How well do first-principles methods describe C7H11CuI2N2 (C2/m)?

Volume. Experiment gives 12.62 Å³/atom (296 K, diffraction). Calculations give 11.64 Å³/atom with r²SCAN+rVV10.